r2SCAN+rVV10 run on wurtzite-kesterite SnZnCu₂S₄ finished: D_calc = 4.66 g cm⁻³, E_compound − E_competing phases = 8 meV/atom, cohesive energy = 3.78 eV/atom; vs experiment: SnZnCu2S4 (tetragonal): density = 4.55 g/cm³ (calculated from X-ray cell)
PBE run on SnAlSc₄ (space group P-6m2) finished: D_calc = 4.08 g cm⁻³, cohesive energy = 4.30 eV/atom, total density of states (TDOS) at EF = 1.29 per eV per atom
r2SCAN+rVV10, harmonic run on rock-salt TlCl (space group Fm-3m) finished: softest optical mode frequency at the Γ point (r2SCAN, negative for an unstable mode) = 85 cm^-1, largest vibrational wavenumber at the Brillouin-zone centre (r2SCAN, LO shift omitted) = 85 cm^-1, lowest phonon frequency at cell-doubling wave vectors from r2SCAN (negative values denote imaginary modes) = -29 cm^-1, largest imaginary phonon frequency (r2SCAN, given as negative, 0 if none) = -29 cm^-1, upper limit of the r2SCAN phonon spectrum = 167 cm^-1; vs experiment: TlCl (CsCl type, Pm-3m): zone-centre TO phonon = 7.5 meV (4 K)
r2SCAN run on Zr4Ir4Sn3 (space group P-43m) finished: magnetization M = 0.00 Bohr magnetons per atom
r2SCANh run on SnHf₂O₆ (space group Pbcn) finished: average volume per atom = 12.1 A^3/atom
r2SCAN run on Sr4Fe4O11 (space group Pmmm) finished: maximum local moment m_max = 3.44 μ_B, magnetic polarization J = 0.00 T, absolute value of the spin polarization at EF = 0.0 %, FM stabilisation energy against the most favourable competing order = -4 meV per magnetic atom; vs experiment: Sr4Fe4O11 (orthorhombic oxygen-vacancy-ordered perovskite, Cmmm): ordered moment = 3.55 μB (powder, for Fe, neutron diffraction)
r2SCAN run on RuCs₂AsH₆ (space group P-3m1) finished: maximum local moment m_max = 0.34 μ_B, magnetic polarization J = 0.00 T, absolute value of the spin polarization at EF = 0.0 %, FM stabilisation energy against the most favourable competing order = -6 meV per magnetic atom
r2SCAN run on Ti₃Ca₂O₈ (space group C2/m) finished: calculated smallest direct gap = 3.43 eV
r2SCAN+U run on CoLa₃O₆ (space group Cmc2₁) finished: magnetization M = 0.40 Bohr magnetons per atom
r2SCAN run on ordered Na₀.₄Li₀.₆N₃ (space group C2/m) finished: D_calc = 1.93 g cm⁻³, E_compound − E_competing phases = 42 meV/atom, cohesive energy = 4.07 eV/atom
r2SCAN run on NbZrN₃ (space group R3c) finished: average volume per atom = 12.2 A^3/atom
r2SCAN+U+rVV10 run on CoMn2O4 (space group Cm) finished: D_calc = 5.16 g cm⁻³, E_compound − E_competing phases = 27 meV/atom